Calculated properties

We ran r2SCAN+SOC on neutral antisite Mo on the W sublattice (site 3 of 4) in monoclinic W₇MoN₈ (P2) (cell size N_atoms = 32) and found that its density of states N(E) averaged over approximately EF ± 0.4 eV is 0.514 states/eV per atom.
When cubic CaPt₄Ag (F4̄3m) is calculated with SCAN, the density of states N(E) averaged over approximately EF ± 0.4 eV is 0.512 states/eV per atom.
We ran DFT (r2SCAN) on orthorhombic Pd₈AuIn₂ (Immm) and found that its cell volume per atom is 16.6 Å3/atom.
When Au substituting for Ni in Co5NiS8 (F-43m) (1 in 4) is calculated with DFT (r2SCAN), the a-axis lattice constant is 9.329 Å, the average bond length at the dopant site (4 nearest neighbors) is 2.351 Å and the ΔV_atom/V_atom is 1.477 %.
We ran SevenNet-0 (machine-learned potential) on cubic Ni₆In₂N (Fm3̄m) and found that its cell volume per atom is 12.2 Å3/atom.
We ran DFT-PBEsol on Pb at the Ag position in rhombohedral RhAgF₆ (R3̄) (sublattice concentration 1/4) and found that its substitution energy is -3.62 eV.
We ran DFT-PBEsol on SrO2 (Cmcm) and found that its cell volume per atom is 17.0 Å3/atom. When SrO2 (I4/mmm) is measured, the volume is 13.76 Å³/atom (diffraction).
When the (001) surface of BaLa2SnO6 (P21/c) (8.7 Å film) is calculated with hybrid DFT (HSE06), the calculated smallest direct gap is 3.820 eV.
When a neutral In vacancy in orthorhombic InGaNAs (Pmm2) (32-atom host supercell, chemical potentials taken from the elemental phases) is calculated with DFT (r2SCAN), the ΔEf is 0.76 eV.
We ran DFT (r2SCAN) on monoclinic BaSr₄O₅ (C2/m) and found that its cell volume per atom is 18.0 Å3/atom.
We ran hybrid DFT (HSE06) on Bi at the Se position in stannite Cu₂HgSnSe₄ (I4̄2m) (sublattice concentration 1/16) and found that its calculated electronic gap between occupied and empty levels is 0.000 eV.
We ran MACE-MPA-0+D3(BJ) (machine-learned potential) on In3BAs2Sb2 (Cm) and found that its minimum optical phonon frequency ω_min at the Γ point (imaginary modes negative) is 37.66 cm^-1.
We ran DFT (r2SCAN) on the (001) surface of MgIn4Ga4 (I4/mmm) (7.1 Å film) (remark: doubtful) and found that its density of states N(E) averaged over approximately EF ± 0.2 eV is 0.216 states/eV per atom.
When Te at the Se position (next to 2 Mo and 1 Sn) in a sheet of SnMoSe₄ (sublattice concentration 1/24) is calculated with DFT (r2SCAN) (remark: doubtful), the work function φ is 5.47 eV.
When the (110) facet of cubic IrRhZnGa (F4̄3m) (slab thickness = 6.3 Å) is calculated with DFT-PBEsol, the density of states N(E) averaged over approximately EF ± 0.2 eV is 0.577 states/eV per atom.
We ran r2SCAN+rVV10 on Sb at the Co position in L12 TaCo₃ (Pm3̄m) (sublattice concentration 1/24) (remark: doubtful) and found that its substitution energy is 0.82 eV.
We ran PBEsol+DMFT on Ti at the Mn position (site 2 of 3) in rhombohedral VMn₃Se₆ (R3) (sublattice concentration 1/9) (remark: not the ground state) and found that its largest lasting magnetic moment of any d shell in the paramagnetic regime is 3.390 μ_B and its maximum instantaneous local moment of a d shell is 3.608 μ_B.
When the (110) facet of orthorhombic Fr₂Pd₃Te₄ (Fmmm) (slab thickness = 11.9 Å) is calculated with DFT-PBEsol (remark: doubtful: the gap is so narrow that the bands may be crossed or inverted), the calculated bandgap is 0.12 eV.
We ran MS-PBEl on neutral antisite S on the Se sublattice (site 5 of 5) in monoclinic Nb₂W₂S₃Se₅ (Pm) (cell size N_atoms = 24) and found that its density of states N(E) averaged over approximately EF ± 0.4 eV is 0.416 states/eV per atom.
We ran HISS+SOC on the (100) facet of tetragonal LaNiGa₃ (I4̄m2) (slab thickness = 4.2 Å) and found that its work function φ is 4.00 eV.
We ran DFT (r2SCAN) on a (100) film of SnAs (tin arsenide) (approximately 8 Å thick) and found that its density of states N(E) averaged over approximately EF ± 0.2 eV is 0.494 states/eV per atom.
We ran PET-OMat-S (machine-learned potential) on Sc at the Ta position (4-fold site) in triclinic Ta₃Si (P1) (sublattice concentration 1/24) and found that its substitution energy is 0.19 eV.
We ran DFT-PBEsol on Y substituting for Sr in orthorhombic SrSnO3 (Pnma) (1 in 8) and found that its calculated largest energy gap near the Fermi level is 1.977 eV and its calculated electronic gap between occupied and empty levels is 0.000 eV. As measured, undoped SrSnO3 (Pnma) has a band gap of 4.16 eV.
We ran r2SCAN+SOC on W at the Ti position (site 1 of 2) in rhombohedral Ti₂NbMo₃N₆ (R3) (sublattice concentration 1/8) (remark: doubtful) and found that its substitution energy is 2.89 eV.
When neutral antisite Sb on the As sublattice (next to 2 Al and 2 Ga) in monoclinic Ga₅AlAs₂Sb₄ (Cm) (cell size N_atoms = 36) is calculated with DFT (r2SCAN), the average outward movement of the atoms coordinating the defect site is 0.136 Å and the maximum displacement of a host atom from its unrelaxed position is 0.148 Å.
When a neutral Se-on-S antisite (site 1 of 7) in Cd8S7Se (P3m1) (48-atom cell, from the pure elements) is calculated with DFT (r2SCAN), the ΔEf is 0.13 eV.
We ran DFT (r2SCAN) on the (112̄0) facet of rhombohedral IrRh₂CoAl₄ (R3̄m) (slab thickness = 6.2 Å) and found that its net magnetic moment μ is 0.14 μB/atom.
When monoclinic Ba₄Sr₂Ca₃ (C2/m) is calculated with DFT-PBEsol, the cell volume per atom is 50.5 Å3/atom.
We ran rev-vdW-DF2 on Ga at the Sn position (site 3 of 4) in tetragonal MgLa₂Sn₉ (P4/mmm) (sublattice concentration 1/18) and found that its density of states N(E) averaged over approximately EF ± 0.4 eV is 0.531 states/eV per atom.
We ran DFT-PBEsol on tetragonal MgFe₄Rh₅ (P4/mmm) and found that its cell volume per atom is 13.4 Å3/atom.
We ran PBEsol+DMFT on Br at the O position (site 4 of 4) in monoclinic TiVO₄ (P2₁/m) (sublattice concentration 1/16) and found that its largest lasting magnetic moment of any d shell in the paramagnetic regime is 1.909 μ_B and its maximum instantaneous local moment of a d shell is 2.223 μ_B.
We ran SevenNet-0 (machine-learned potential) on a neutral O vacancy (site 4 of 5) in orthorhombic MgSn₂O₅ (Cmc2₁) (32-atom host supercell, chemical potentials taken from the elemental phases) and found that its ΔEf is 4.06 eV.